hexagonal molybdenum phosphide (MoP) in P-6m2 (+2.4% biaxial strain parallel to (0001)) was studied in optB88-vdW, where its volume equals 15.3 Å³/atom. Measurements on unstrained MoP (P-6m2) find a volume of 14.35 Å³/atom (diffraction).
Within PET-OMat-S (machine-learned potential), monoclinic Mn₂K₂O₃ in P2₁/c (-0.75% biaxial strain parallel to (100)) is found to have a volume of 16.9 Å³/atom.
tetragonal CsO2 in I4/mmm (-1.2% biaxial strain in the (001) plane) was studied in PBEsol, where its lattice parameter a equals 4.271 angstrom, its cell length c equals 7.158 angstrom, its density ρ equals 4.193 g/cm^3, its average distance from each atom to its closest neighbor equals 1.862 angstrom, its minimum first-shell coordination distance d_min of Cs equals 2.910 angstrom and its distance from Cs to its farthest first-shell neighbor equals 3.094 angstrom. Experimentally, unstrained CsO2 (C11, CaC2 type, I4/mmm) has a = 6.25 Å (face-centred tetragonal cell). Experimentally, unstrained CsO2 (I4/mmm) has a density of 3.8 g/cm³ (298 K).
Within PBE+D3(BJ), monoclinic SnSSe in P2₁/m (+0.8% biaxial strain parallel to (100)) is found to have a distance from Sn to its farthest first-shell neighbor of 2.727 angstrom and a strain perpendicular to the (100) plane of -0.934 %.
tetragonal PbMgO₂ in P4mm was studied in LDA, where its effective mass of electrons equals 0.55 m_e.
Within r²SCAN, trigonal TaMnP₂ in P-3m1 is found to have a calculated bandgap energy of 0.00 eV.
Within WC, cubic CoTiLa₂O₆ in Fm-3m (at a pressure of 16 GPa) is found to have a density of electronic states g(E) within roughly 0.2 eV on either side of the Fermi level of 0.216 states/eV per atom, a spin polarization P close to the Fermi level of 96.98 % and a maximum atom-resolved spin moment of 0.863 Bohr magnetons. Experiment gives CoTiLa2O6 (P21/c) at ambient pressure an ordered moment of 2.88 μB (for Co, 1.5 K, neutron powder diffraction).
cubic LiNa₃Br₄ in P-43m was studied in GW (G0W0 from PBEsol), where its calculated bandgap energy equals 6.93 eV.
orthorhombic SnCuAg₂ in Pmn2₁ was studied in MS2 (remark: doubtful: it includes the strain energy of another functional's geometry), where its formation energy per atom equals 0.00 eV per atom.
Within r²SCAN, Mg3Al2N4 in C2/c (+2.4% uniaxial strain along [100], other dimensions held) (remark: doubtful) is found to have a hole conductivity effective mass (directional harmonic mean) of 0.827 m_e.
trigonal Fe₂Mn in P-3m1 was studied in MACE-MPA-0 (machine-learned potential), where its formation energy per atom equals 0.06 eV per atom.
rhombohedral SnCuLa₂O₆ in R-3 was studied in SevenNet-l3i5 (machine-learned potential) (remark: without LO-TO splitting), where its highest-frequency Γ mode without LO–TO splitting equals 564 cm⁻¹.